Computed values

Task: estimate the GGA-PBE result for AsSb₃ (Cm) (+1% biaxial strain in the (100) plane, other dimensions held) (remark: doubtful).
Answer: DOS near E_F (about ±0.2 eV) 0.065 states/eV per atom

Q: What does DFT-LDA give for Mn₂Co₄SnSb (R3̄m) (on the lattice of Mn2Co4GeSb)?
A: The DOS near E_F (about ±0.2 eV) is 0.627 states/eV per atom, the near-E_F spin polarization is -22.31 % and the largest on-site spin moment is 3.009 μB.

Task: estimate the SCAN result for Ni₃Cu₂Al₅ (P4/mmm) (+3% uniaxial strain along [110]) (remark: doubtful: the k-mesh, or the interpolation on it, may be too coarse).
Answer: DOS near E_F (about ±0.2 eV) 0.255 states/eV per atom

Q: What does WC give for ZrMoN2 (R-3m) (+1.5% biaxial strain in the (0001) plane, other dimensions held)?
A: The DOS near E_F (about ±0.2 eV) is 0.571 states/eV per atom.

Task: estimate the GGA-PBEsol result for Nd₂CuO₄ (I4/mmm) (+3% uniaxial strain along [100]).
Answer: DOS near E_F (about ±0.2 eV) 1.634 states/eV per atom, near-E_F spin polarization 95.30 %, largest on-site spin moment 2.721 μB, strain energy 6.432 meV/atom and uniaxial normal stress (compression negative) 5.437 GPa
Experimentally, Nd2CuO4 (I4/mmm) has an ordered moment of 1.3 μB (for Nd, roughly, at 0.4 K, by neutron scattering, on a single crystal).

Q: What does rev-vdW-DF2 give for TiTa₂NbC₄ (R3m) (-2% biaxial strain in the (0001) plane)?
A: The DOS near E_F (about ±0.2 eV) is 0.298 states/eV per atom.

Task: estimate the vdW-DF result for Fe4S3Te (P4mm) (+3% biaxial strain in the (001) plane, other dimensions held) (remark: doubtful).
Answer: DOS near E_F (about ±0.2 eV) 0.615 states/eV per atom

Task: estimate the WC result for PdNi₃Sn₂Si₂ (Pm) (-0.5% biaxial strain in the (001) plane).
Answer: DOS near E_F (about ±0.2 eV) 0.470 states/eV per atom, strain energy 0.430 meV/atom and half-trace of the in-plane stress tensor (compression negative) -0.673 GPa